Calculated properties

r2SCAN run on Ti2Cr2C3N [No. 166], neutral Ti antisite on the Cr site (Ti_Cr), 32-atom cell, from the pure elements (remark: doubtful: the cells may be in different spin or electronic states, so their differences needn't come from the stated change) finished: ΔE_f = -2.5 eV
r2SCAN run on LiMgBN2 [I-4m2] finished: formation energy = -1.1 eV per atom
r2SCAN+rVV10 run on TiTaC [R3m], Sn substituting for Ta (site 1 of 2), 1 in 8 finished: near-Fermi-level density of states (DOS, window half-width ≈ 0.4 eV) = 0.594 states/eV per atom
optPBE-vdW run on La2NiAl4Ge2 [No. 139], Ca atom occupying a La lattice site (Ca_La), 1 in 8 (remark: doubtful: it includes the strain energy of another functional's geometry) finished: ΔE_sub = 0.4 eV
PET-OMAD-S (machine-learned potential) run on CaMgAg5 [No. 119] finished: G_H = 27.17 GPa, Young's modulus (Voigt–Reuss–Hill average) = 72.47 GPa, second-order elastic constant C11 = 109.5 GPa, second-order elastic constant C12 = 62.53 GPa, second-order elastic constant C13 = 44.71 GPa, second-order elastic constant C33 = 131.4 GPa
AM05 run on ordered GaTe0.25Se0.25S0.5, Sb atom occupying a Se lattice site (Sb_Se) in a sheet, 1 in 4 finished: net μ_spin per cell = 1 Bohr magnetons, largest on-site spin moment = 0.397 Bohr magnetons
PBEsol run on Fe3Ga2Ge4 [No. 63] finished: magnetization M = 0.0 μB/atom
HSE06 run on A15 Nb3Ir, Cu atom occupying an Ir lattice site (Cu_Ir), 1 in 8 finished: ΔE_sub = 2.8 eV
MS-PBEl run on AuAg2Sn4 [C2/m], (001) surface, 16.6 Å film (remark: doubtful: it includes the strain energy of another functional's geometry) finished: specific surface energy = 0.6 J/m^2
LDA run on CrGeO4 [No. 109], (110) surface plane, 8.8 Å film finished: workfunction = 6.7 eV
optB88-vdW run on CaCu2GaGe [No. 44] finished: near-Fermi-level density of states (DOS, window half-width ≈ 0.2 eV) = 0.385 states/eV per atom
HSE06 run on ScAsO3 [R3m], Ge substituting for As, 1 in 7 finished: computed largest spacing between adjacent energy levels near the Fermi level = 2.870 eV, computed energy gap between occupied and unoccupied states = 2.317 eV, net μ_spin per cell = 1 Bohr magnetons, largest on-site spin moment = 0.362 Bohr magnetons
r2SCAN run on Ca2Pt7ZnP3 [I-4m2], Au substituting for Pt (site 1 of 4), 1 in 14 finished: near-Fermi-level density of states (DOS, window half-width ≈ 0.4 eV) = 0.302 states/eV per atom
r2SCAN run on cubic diamond (C) finished: a-axis lattice constant = 3.563 Å, density = 3.527 g/cm^3, ⟨d_NN⟩ = 1.543 Å, mean interatomic distance between carbon and its 4 nearest neighbouring atoms = 1.543 Å [experiment: a = 3.57 Å (diamond, experimental reference value), density = 3.51 g/cm³ (cubic)]
PBEsol run on TmCo2Ge2 [No. 139] finished: a-axis lattice constant = 3.883 Å, cell parameter along the c axis = 10.08 Å, density = 9.442 g/cm^3, ⟨d_NN⟩ = 2.446 Å, closest atom–atom distance = 2.300 Å [experiment: a = 3.94, c = 10.01 Å (powder X-ray diffraction)]
sX-LDA run on CaF2-type PtAl2, (311) surface plane, 14.2 Å film finished: computed band gap E_g = 0.0 eV [experiment: bulk PtAl2 (Fm-3m): band gap = 0 eV (a metal, no gap)]
PBEsol run on Cs2VF4 [No. 139], (100) surface plane, 8.5 Å film (remark: not the ground state) finished: electron affinity χ = 0.4 eV
rVV10 run on P2S3 [No. 31], ultrathin sheet, 3 layers finished: average electron effective mass = 1.42 m_0
PET-OMat-S+D3(BJ) (machine-learned potential) run on ScSb3Se4Te2 [Pm] finished: formation energy = -0.6 eV per atom
N12 run on CaMgAgInSe4 [No. 82] finished: formation energy = -0.8 eV per atom
PBEsol run on V6WMn [No. 123] finished: near-Fermi-level density of states (DOS, window half-width ≈ 0.4 eV) = 1.185 states/eV per atom
PBEsol+SOC run on VPd2Ag [No. 123], (110) surface plane, 3.9 Å film finished: workfunction = 4.6 eV
PBEsol run on Zn2GeTe4 [I-42m] finished: computed largest spacing between adjacent energy levels near the Fermi level = 0.365 eV, computed energy gap between occupied and unoccupied states = 0.365 eV
v2-sregTM run on WCoGe [No. 157] finished: near-Fermi-level density of states (DOS, window half-width ≈ 0.4 eV) = 0.817 states/eV per atom, near-E_F spin polarization = -21.11 %, largest on-site spin moment = 0.930 Bohr magnetons
PBEsol run on CsB3H8 [Cmcm], neutral H interstitial, 72-atom cell, from the pure elements finished: ΔE_f = 2.2 eV
HSE12 run on ullmannite-type IrSbSe [P213], (001) surface, 9.3 Å film finished: computed E_g (direct) = 1.128 eV
PBEsol run on Sr4RuFe3O12 [No. 123] (remark: doubtful) finished: near-Fermi-level density of states (DOS, window half-width ≈ 0.4 eV) = 0.441 states/eV per atom, near-E_F spin polarization = 11.49 %, largest on-site spin moment = 3.283 Bohr magnetons
r2SCAN run on LiYbPb [No. 187] finished: V/N = 25 Å3/atom [experiment: volume = 25.42 Å³/atom (293 K, diffraction)]
PBEsol run on TaW5Mo [No. 42] finished: θ_D^el = 361.7 K
TM run on SrZrSb2O8 [No. 65] finished: V/N = 13 Å3/atom
BEEF-vdW run on Zr2WTi2C5 [No. 160], neutral W vacancy (V_W), 40-atom cell, from the pure elements (remark: doubtful: it includes the strain energy of another functional's geometry) finished: ΔE_f = 4.2 eV
SCAN+rVV10 run on Ni2GeO4 [No. 141] finished: largest on-site spin moment = 1.668 Bohr magnetons [experiment: Ni2GeO4 (cubic, Fd-3m): ordered moment = 2.2 μB (for Ni, 4.2 K)]